| crystal | space group | functional | remark | result | measured |
|---|---|---|---|---|---|
| Mn3Fe4Co9 | Pm-3m | r²SCAN | - | largest site-resolved magnetic moment 3.35 Bohr magnetons; saturation magnetisation μ_0M_s 2.37 T; magnitude of the spin polarization at the Fermi level 42 %; energetic preference for ferromagnetism over the lowest-lying alternative ordering 209 meV per magnetic atom | - |
| orthorhombic CsNiO2F | Cmcm | r²SCAN+U | the magnetic order is undecided | largest site-resolved magnetic moment 1.10 Bohr magnetons; saturation magnetisation μ_0M_s 0.27 T; magnitude of the spin polarization at the Fermi level 100 %; energetic preference for ferromagnetism over the lowest-lying alternative ordering 2 meV per magnetic atom | - |
| rhombohedral Ca3VO4 | R-3m | r²SCAN+U | - | largest site-resolved magnetic moment 2.24 Bohr magnetons; saturation magnetisation μ_0M_s 0.00 T; energetic preference for ferromagnetism over the lowest-lying alternative ordering -89 meV per magnetic atom | - |
| monoclinic V2AlB8 | C2/m | r²SCAN | - | largest site-resolved magnetic moment 0.65 Bohr magnetons; saturation magnetisation μ_0M_s 0.00 T; magnitude of the spin polarization at the Fermi level 0.00 %; energetic preference for ferromagnetism over the lowest-lying alternative ordering -24 meV per magnetic atom | - |
| orthorhombic Mn2FeGa2Al | Pmm2 | r²SCAN | - | largest site-resolved magnetic moment 3.40 Bohr magnetons; saturation magnetisation μ_0M_s 0.00 T; magnitude of the spin polarization at the Fermi level 0.00 %; energetic preference for ferromagnetism over the lowest-lying alternative ordering -81 meV per magnetic atom | - |
| Fe10GaAl5 | I422 | r²SCAN | the magnetic order is undecided | largest site-resolved magnetic moment 2.68 Bohr magnetons; saturation magnetisation μ_0M_s 1.37 T; magnitude of the spin polarization at the Fermi level 34 %; energetic preference for ferromagnetism over the lowest-lying alternative ordering 3 meV per magnetic atom | - |
| tetragonal LiCoPt2 | P4/mmm | r²SCAN | the magnetic order is undecided | largest site-resolved magnetic moment 2.23 Bohr magnetons; saturation magnetisation μ_0M_s 0.00 T; magnitude of the spin polarization at the Fermi level 0.00 %; energetic preference for ferromagnetism over the lowest-lying alternative ordering -1 meV per magnetic atom | - |
| Co5Al4Si | P4/mmm | r²SCAN | the magnetic order is undecided | largest site-resolved magnetic moment 0.73 Bohr magnetons; saturation magnetisation μ_0M_s 0.18 T; magnitude of the spin polarization at the Fermi level 60 %; energetic preference for ferromagnetism over the lowest-lying alternative ordering 1 meV per magnetic atom | - |
| orthorhombic AgMnAsO4 | Pnma | r²SCAN+U+rVV10 | - | largest site-resolved magnetic moment 4.19 Bohr magnetons; saturation magnetisation μ_0M_s 0.00 T; energetic preference for ferromagnetism over the lowest-lying alternative ordering -9 meV per magnetic atom | - |
| tetragonal Mn4MoN5 | I4/m | r²SCAN | - | largest site-resolved magnetic moment 3.32 Bohr magnetons; saturation magnetisation μ_0M_s 0.00 T; magnitude of the spin polarization at the Fermi level 0.00 %; energetic preference for ferromagnetism over the lowest-lying alternative ordering -17 meV per magnetic atom | - |
| triclinic GdYFeSc3O6(O2)3 | P1 | r²SCAN | the magnetic order is undecided | largest site-resolved magnetic moment 6.83 Bohr magnetons; saturation magnetisation μ_0M_s 0.12 T; energetic preference for ferromagnetism over the lowest-lying alternative ordering -3 meV per magnetic atom | - |
| CrB-type MnB | - | r²SCAN | - | largest site-resolved magnetic moment 2.16 Bohr magnetons; saturation magnetisation μ_0M_s 1.46 T; magnitude of the spin polarization at the Fermi level 8 %; energetic preference for ferromagnetism over the lowest-lying alternative ordering 5 meV per magnetic atom | saturation moment per atom 0.77 μB (10 K, vibrating-sample magnetometry) |